Simulation summary

PBEsol run on Sc3BSn [Pm-3m] finished: atomic volume = 19.5 Å^3/atom; vs measured: volume 19.10 Å³/atom (diffraction)
r2SCAN run on NaBiTi2O6 [R3], +1.6% uniaxial strain along [0001], other dimensions held finished: calculated minimum direct band gap = 3.216 eV; vs measured: unstrained Bi0.5Na0.5TiO3 (rhombohedral perovskite, R3c): band gap 3.07 eV (powder, UV-vis absorption)
RPBE run on silver(I) tetrafluoroborate [Cmcm] (remark: doubtful) finished: mh* (harmonic average over directions) = 4.912 mₑ
PBE run on Hg2SeTe [P-4m2] finished: lowest q = 0 optical phonon frequency ν_opt (minus sign if imaginary) = 18.31 1/cm
SevenNet-0 (machine-learned potential) run on TiWSi4 [Amm2] finished: bulk modulus = 172 GPa
PET-MAD-S 1.6 (machine-learned potential) run on YSc4GaN6 [Cmmm], -0.8% biaxial strain in the (010) plane finished: atomic volume = 11.5 Å^3/atom
PBEsol run on CdSn2SSe2 [P3m1] finished: single-crystal elastic constant C44 = 30.93 GPa, Poisson's ratio (Hill) = 0.325, aggregate compressional wave velocity VP = 3.934 km s⁻¹, transverse acoustic velocity vT in polycrystalline form = 2.003 km s⁻¹, Debye temperature (elastic) = 231.2 K
PBE+D3 run on GaAlO3 [R3c], -2% biaxial strain in the (0001) plane finished: electron band mass = 0.34 mₑ
PBE run on hafnium zirconium oxide (HfZr3O8) [P-4m2], -1.5% biaxial strain parallel to (001) (remark: doubtful) finished: mh* (harmonic average over directions) = 1.253 mₑ
LDA run on hafnium titanium oxide (HfTi3O8) [Cmmm], +0.5% biaxial strain parallel to (001) finished: strain energy per atom = 0.668 meV atom⁻¹, half-trace of the in-plane stress tensor (compression negative) = 1.989 GPa
PBE run on beta-gallium(III) oxide [C2/m], +2% biaxial strain parallel to (001) finished: strain energy per atom = 8.202 meV atom⁻¹, half-trace of the in-plane stress tensor (compression negative) = 6.154 GPa
PET-OMat-S (machine-learned potential) run on PdAu3 [I4/mmm], -1.5% uniaxial strain along [001] finished: strain energy per atom = 0.365 meV atom⁻¹, uniaxial stress σ (positive in tension) = -0.446 GPa
HSE06 run on Ge4SSe2Te [Pm] finished: calculated E_gap = 1.10 eV
PBEsol run on intermetallic Fe2Pt3Co3 [P4mm] finished: enthalpy of formation = -0.10 eV per atom
r2SCAN run on NaBe2BO3F2 [R32], under 5 GPa finished: unit-cell edge length a = 4.385 Å, length of lattice vector c = 13.92 Å, density = 2.962 g/cm³, mean NN distance = 1.558 Å
PET-OMat-S+D3(BJ) (machine-learned potential) run on HfO2 [P42/nmc] finished: lowest q = 0 optical phonon frequency ν_opt (minus sign if imaginary) = 78.19 1/cm
PBE+U run on Eu2CdB6O12 [R-3] finished: net spin moment = 0.67 μB per atom
GFN1-xTB (tight binding) run on zinc-blende CuCl [F-43m], started as R3m finished: bulk modulus = 60 GPa; vs measured: bulk modulus 39.3 GPa (sphalerite)
PET-MAD-S 1.6+D3(BJ) (machine-learned potential) run on Hf3Si3N8 [R3] finished: Voigt–Reuss–Hill shear modulus = 85.30 GPa, E_Hill = 217.1 GPa, single-crystal elastic constant C11 = 260.1 GPa, single-crystal elastic constant C12 = 93.25 GPa, single-crystal elastic constant C13 = 89.18 GPa, single-crystal elastic constant C33 = 390.0 GPa
LDA run on magnesium oxide [Fm-3m] (remark: without LO-TO splitting) finished: top zone-centre optical mode = 416 1/cm; vs measured: highest zone-centre phonon 396 cm⁻¹ (rocksalt, single crystal, 300 K, infrared spectroscopic ellipsometry)
LDA run on lithium manganese cobalt oxide (Li4MnCo3O8) [R-3m] (remark: doubtful: it includes the strain energy of another functional's geometry) finished: enthalpy of formation = -1.93 eV per atom
PBEsol run on intermetallic Ag5AuIn2 [C222], -1.6% uniaxial deformation along [010] (remark: doubtful: the k-mesh, or the interpolation on it, may be too coarse) finished: average DOS within approximately ±0.2 eV of the Fermi level = 0.309 states/eV per atom
RPBE run on aluminum nitride [F-43m], -2% uniaxial deformation along [001] finished: calculated E_gap = 3.20 eV; vs measured: unstrained AlN (zincblende, F-43m): band gap 5.34 eV
PET-OMAD-S (machine-learned potential) run on yttrium niobate [Cmmm], under 2.5 GPa finished: atomic volume = 12.9 Å^3/atom; vs measured: YNbO4 (C2/c) at ambient pressure: volume 12.22 Å³/atom (diffraction)
PBE run on strontium tin sulfide (SrSnS3) [Pnma], [100] axis strained by +4.5%, remaining dimensions unchanged finished: calculated E_gap = 0.92 eV
PBEsol run on cubic perovskite cesium germanium trichloride finished: atomic volume = 28.2 Å^3/atom
PBE run on indium scandium oxide (In3ScO6) [R3], -2% biaxial strain parallel to (0001) finished: unit-cell edge length a = 5.413 Å, length of lattice vector c = 15.01 Å, density = 6.349 g/cm³, mean NN distance = 2.107 Å, minimum distance from Sc to its nearest neighbors = 2.069 Å, longest center-to-vertex distance in the Sc coordination polyhedron = 2.205 Å
r2SCAN run on gamma-MoC [P-6m2] finished: atomic volume = 10.3 Å^3/atom
PBE run on Co2GeSi [P4/mmm] finished: net spin moment = 0.24 μB per atom
PET-MAD-S 1.6 (machine-learned potential) run on Li2PdAu [Fm-3m] (remark: without LO-TO splitting) finished: top zone-centre optical mode = 421 1/cm
vdW-DF-cx run on Hf3S4Se2 [P3m1] finished: mh* (harmonic average over directions) = 0.303 mₑ
mBJ run on elpasolite Rb2NaAlF6 [Fm-3m] (remark: doubtful) finished: mh* (harmonic average over directions) = 6.803 mₑ